Calculated properties

MnPdAs2O7 (C2/c) by PBE+U => largest on-site spin moment 4.630 μB
Sb2Se2Te, two-dimensional crystal, both in-plane lattice constants changed by +1.5% by PBE (remark: doubtful) => ionization potential (IP) 5.61 eV
ordered Cd0.75Zn0.25S (P-43m), at 6 GPa by r²SCAN => atomic volume 21.9 Å³/atom
cubic lanthanum aluminate (Pm-3m), -1.2% (111) biaxial strain by PBEsol => electron effective mass 0.51 m_e
FeV2B2 (Pmc21) by PBE => largest on-site spin moment 1.520 μB
ordered Cd0.5Hg0.5S0.5Se0.5 (P3m1) by Stillinger-Weber (force field) => atomic volume 26.4 Å³/atom
NbScC2 (R-3m) by PBEsol => atomic volume 11.5 Å³/atom
TaN (P63/mmc), -4.5% biaxial strain in the (0001) plane, other dimensions held by optB88-vdW => N(E) within ~0.2 eV of EF 0.193 states/eV per atom, Fermi-surface average of vF 5.885 10⁵ m/s, strain energy 122.0 meV/atom, mean in-plane stress σ∥ (positive = tensile) -45.00 GPa
TlLiCl3 (Fm-3m) by r²SCAN => electron effective mass 0.28 m_e
Sn2HfSTe4Se, two-dimensional crystal by PBE => N(E) within ~0.2 eV of EF 0.276 states/eV per atom
hcp cobalt, +2% strain along the [0001] axis, no transverse cell relaxation by PBE => N(E) within ~0.2 eV of EF 0.861 states/eV per atom, Fermi-surface average of vF 3.753 10⁵ m/s, spin polarisation near the Fermi level -66.46 %, largest on-site spin moment 1.693 μB [expt.: unstrained Co (P63/mmc): ordered moment = 1.71 μB (powder, for Co)]
AlTaO4 (P-4m2) by HSE06 => computed Eg (direct) 4.492 eV